DFT results

We ran rev-vdW-DF2 on a neutral Si vacancy (site 2 of 6) in Si6CGe5 [Pm] (24-atom cell, from the pure elements) and found that its defect formation enthalpy ΔH_f is 1.95 eV.

We ran r²SCAN on the (100) surface plane of SrCuTaS4 (strontium copper tantalum sulfide) [P21/m] (11.1 Å film) and found that its ionization potential (IP) is 5.29 eV.

In experiments on CdIn2Se4 (phase not stated), the band gap is 1.55 eV (298 K). We ran r2SCAN+rVV10 on CdIn2Se4 (cadmium indium selenide) [I-42m] and found that its computed maximum bandgap in the neighbourhood of the Fermi energy is 1.267 eV and its computed energy gap between occupied and unoccupied states is 1.267 eV.

We ran HISS on HfTaGe [I4/mmm] and found that its density of states within about 0.2 eV of the Fermi energy is 0.313 states/eV per atom.

We ran r2SCAN+SOC on a neutral C vacancy (next to 1 Ge and 3 Si) in Ge5Si5C2 [P1] (24-atom cell, from the pure elements) (remark: doubtful: it includes the strain energy of another functional's geometry) and found that its defect formation enthalpy ΔH_f is -0.53 eV.

When aluminum replacing gallium in Ca-Mg-Ga compound Ca3Mg2Ga [C2/m] (1 in 6) is calculated with LDA (remark: doubtful: it includes the strain energy of another functional's geometry), the substitutional energy is 0.52 eV.

We ran r²SCAN on MoW5Fe2S8 (molybdenum tungsten iron sulfide) [P1] (remark: doubtful: the gap is so narrow that the bands may be crossed or inverted) and found that its computed band gap E_g is 0.06 eV.

We ran PBEsol on In substituting for Si (site 4 of 4) in Sn2GeSi2 [Imm2] (25% In) and found that its density of states within about 0.4 eV of the Fermi energy is 0.190 states/eV per atom.

When La4SiP2Se [P-1] is calculated with PET-MAD-S 1.6 (machine-learned potential), the bulk modulus B_0 is 64 GPa.

We ran LDA on a 2D form of ordered Zr0.75Ti0.25Te2 [R-3m] (3 layers) (remark: doubtful) and found that its density of states within about 0.2 eV of the Fermi energy is 0.308 states/eV per atom.

We ran LDA on the (101) surface plane of BaAl2Si2 (barium aluminum silicide) [I4/mmm] (4.0 Å film) (remark: doubtful) and found that its vacuum work function is 4.49 eV.

We ran HLE16 on CrAlF6 [R-3] (remark: doubtful) and found that its directionally averaged hole effective mass (harmonic mean) is 4.923 m0.

We ran HSE06 on Ca5H5BrCl9 [P1] (middle pair) and found that its computed maximum bandgap in the neighbourhood of the Fermi energy is 7.030 eV and its computed energy gap between occupied and unoccupied states is 7.030 eV.

We ran PBEsol on the (10-10) surface of NiAgCu4 [P-3m1] (6.7 Å film) (remark: doubtful) and found that its density of states within about 0.2 eV of the Fermi energy is 0.574 states/eV per atom.

We ran PBEsol on neutral interstitial fluorine in RbHgGaF6 (rubidium mercury gallium fluoride) [P312] (27-atom cell) and found that its net spin magnetic moment per cell is 1 Bohr magnetons and its maximum site-projected spin moment is 0.214 Bohr magnetons.

In experiments on Na3AuO2 (P42/mnm), the volume is 17.97 Å³/atom (diffraction). We ran MACE-MPA-0 (machine-learned potential) on Na3AuO2 (sodium gold oxide) [P42/mnm] and found that its atomic volume is 18.3 Å³/atom.